Computed values

Within HSE06, Ga<sub>2</sub>InAsSb<sub>2</sub> in Imm2, No. 44 (+3% [001] uniaxial strain) is found to have a calculated band gap of 0.15 eV. Within r2SCAN, BSi<sub>2</sub>Sb in I-42d, No. 122 is found to have a density of states within about 0.2 eV of the Fermi level of 0.043 states/eV per atom. Ta<sub>4</sub>ZnGeC<sub>2</sub> in P-6m2, No. 187 was studied in PET-OMAD-S (machine-learned potential), where its shear modulus (Hill average) equals 91.40 GPa, its Young's modulus (Hill average) equals 235.2 GPa, its elastic constant C11 equals 287.0 GPa, its elastic constant C12 equals 121.2 GPa, its elastic constant C13 equals 143.2 GPa and its elastic constant C33 equals 262.8 GPa. Within PET-MAD-S 1.6 (machine-learned potential), AgIn<sub>3</sub>P<sub>2</sub>Te<sub>2</sub> in P-4m2, No. 115 is found to have a volume of 29.6 Å³ per atom. ordered In<sub>0.75</sub>Ga<sub>0.25</sub>N in I-42m, No. 121 (biaxial ε<sub>∥</sub> = +3%, (001) plane) was studied in B3LYP, where its calculated band gap equals 1.10 eV. Hg3MgSeTe3 in Pmm2 was studied in r2SCAN, where its volume equals 33.5 Å³ per atom. Within r2SCAN, chalcopyrite cadmium germanium diarsenide in I-42d, No. 122 (+2.4% shear, axes [001] and [110]) (remark: without LO-TO splitting) is found to have a highest zone-center phonon frequency of 265 cm⁻¹. As measured, unstrained CdGeAs2 (I-42d) has a highest zone-centre phonon of 273.7 cm⁻¹ (room-temperature micro-Raman). KIn<sub>2</sub>Cu<sub>3</sub>P<sub>2</sub> in R-3m, No. 166 (cell parameters taken from KNa<sub>2</sub>Cu<sub>3</sub>P<sub>2</sub>) was studied in WC, where its calculated band gap equals 0.00 eV. Within r2SCAN, In<sub>7</sub>P<sub>6</sub>As in R3m, No. 160 (remark: without LO-TO splitting) is found to have a highest zone-center phonon frequency of 335 cm⁻¹. Within PBEsol, KAuCl2 in R-3m is found to have a formation energy of -1.07 eV per atom. Within LDA, MoOBr<sub>2</sub>I<sub>2</sub> in C2/m, No. 12 (biaxial ε<sub>∥</sub> = +0.75%, (001) plane) (remark: without LO-TO splitting) is found to have a highest zone-center phonon frequency of 528 cm⁻¹. Within PBEsol, CrRh<sub>4</sub> in I4/m, No. 87 (remark: without LO-TO splitting) is found to have a highest zone-center phonon frequency of 234 cm⁻¹.